According to r²SCAN, intermetallic LaPtAg [No. 63] has a density of 10.45 g/cm3, a decomposition energy (negative if stable) of 41 meV atom⁻¹, an E_coh of 4.97 eV/atom and a DOS at EF of 0.51 per eV per atom.
According to r2SCAN+U, MnV4O12 [C2] has a density of 3.25 g/cm3 and a decomposition energy (negative if stable) of 66 meV atom⁻¹.
According to r²SCAN, the potassium iridium oxide K4IrO4 [No. 12] has a net magnetic moment μ of 0.0 Bohr magnetons per atom.
According to DD-r2SCANH with spin-orbit coupling, Na6OTe2 [P-3m1] has a computed VBM–CBM gap of 3.1 eV.
At the r²SCAN level, the scandium cobalt silicide Sc2Co3Si5 [No. 15] (remark: the magnetic order is undecided) shows a net magnetic moment μ of 0.0 Bohr magnetons per atom.
According to r²SCAN, TaAs [I41md] has a net magnetic moment μ of 0.0 Bohr magnetons per atom.
According to r2SCAN+rVV10, the lanthanum yttrium sulfide LaY3S6 [No. 11] has an incompressibility of 77 GPa.
At the r²SCAN level, the potassium barium niobium oxide KBa2Nb3O9 [No. 164] shows a volume per atom of 13 Å^3/atom.
At the r²SCAN level, intermetallic IrCuAl2 [No. 67] shows a r2SCAN plasma frequency of 1.93 eV, a line resistivity at 8 nm linewidth and 300 K (square cross-section, r2SCAN) of 72.7 micro-ohm cm, an electrical resistivity due to phonon scattering at 77 K, calculated with Ziman's formula and the r2SCAN functional of 3.38 micro-ohm cm, an electron transport lifetime τtr at 300 K (Drude model, r2SCAN) of 52.4 fs, a temperature coefficient of resistivity (TCR) due to electron-phonon scattering at 300 K of 0.386 % per K and a ratio of the largest to the smallest principal resistivity calculated with r2SCAN of 1.52.
At the derived from AMSET without the carriers' screening of phonons (r2SCAN's bands fitted to HSE06's, with spin-orbit coupling), and from the phonons' Boltzmann equation (r2SCAN+rVV10) level, the potassium platinum selenide K2PtSe2 [No. 71] shows a peak p-type ZT at 600 K with the lattice thermal conductivity scaled from 300 K of 0.374.
According to HSE, ZnAlAsSe [Pmm2] has a computed smallest valence-to-conduction band separation at the same k-point of 1.85 eV and a density of 4.43 g/cm3.
According to r2SCAN+rVV10, the (001) surface of NaLaSe4 [P4/nbm] (remark: may be polar) has a surface energy σ of 0.8 J m⁻².
At the HSE level, GeO [P212121] shows a phonon thermal conductivity in the direction of highest conductivity at 300 K from HSE06 Boltzmann transport calculations of 2.86 W/mK.
According to r²SCAN, intermetallic Y2Co3Al9 [No. 63] has a shear modulus of 85 GPa and a Young's modulus (Y) of 206 GPa.
At the r2SCAN, from the optical spectrum level, intermetallic DyCuSn [No. 186] shows a free-carrier plasma frequency ωp of 2.01 eV.
At the G0W0@r2SCAN (with r2SCAN's spin-orbit coupling added) level, Ba5Sb2O2 [No. 46] shows a computed minimum direct band gap (G0W0+SOC) of 1.95 eV and a computed ΔEg (direct minus fundamental, SOC-corrected G0W0) of 0.07 eV.
According to r2SCAN's bands fitted to HSE06's (with spin-orbit coupling), CdCuAgSiS4 [No. 82] has an input bandgap (HSE06+SOC) of 2.11 eV.
At the r2SCAN+rVV10 level, the yttrium scandium sulfide YSc3S6 [No. 11] shows an incompressibility of 87 GPa.
According to r²SCAN, the (10-11) surface of SrRh6As4 [P-6m2] has a surface energy σ of 1.2 J m⁻².
According to HSE, the tin telluride Sn2Te5 [No. 12] has a computed smallest valence-to-conduction band separation at the same k-point of 0.81 eV.
According to r²SCAN, the bismuth indium oxide BiInO4 [No. 14] has an E_f of -1.3 eV/atom.
According to r²SCAN, LiYMgMoO6 [P21] has a static dielectric constant of 18.
At the r²SCAN level, a (1 1 0)-oriented surface of strontium cadmium chloride SrCdCl4 [No. 88] shows a surface energy σ of 0.3 J m⁻².
According to r²SCAN, Cd2K3SbO6 [No. 12] has a computed VBM–CBM gap of 2.4 eV.
According to GGA-PBEsol, the titanium tin silicide Ti2SnSi3 [No. 59] has an electron-phonon resistivity at 300 K of 29 micro-ohm cm.
According to r²SCAN, the hafnium titanium carbide Hf3TiC4 [No. 166] has a shear modulus of 190 GPa and a Young's modulus (Y) of 454 GPa.
According to r2SCAN+rVV10, Zn5Se4S [No. 160] has an incompressibility of 70 GPa.
At the r²SCAN level, the scandium copper silicide ScCu6Si2 [No. 123] shows a shear modulus of 48 GPa and a Young's modulus (Y) of 129 GPa.
According to DD-RSH-CAM with spin-orbit coupling, CdAlSbS [R3m] has a computed lowest direct band-to-band transition energy minus band gap in DD-RSH-CAM of 0.00 eV.
At the r²SCAN level, the calcium aluminum silicide CaAl2Si2 [No. 164] shows an incompressibility of 67 GPa.
According to r2SCAN+rVV10, the (001) surface of Zn2Si2SbAs3 [C2] has a valence band maximum below the vacuum level of 4.8 eV.
At the r2SCAN+rVV10 level, MoTe2O7 [No. 14] shows a volume per atom of 14 Å^3/atom. In the lab, it shows a volume of 14.51 Å³/atom (diffraction).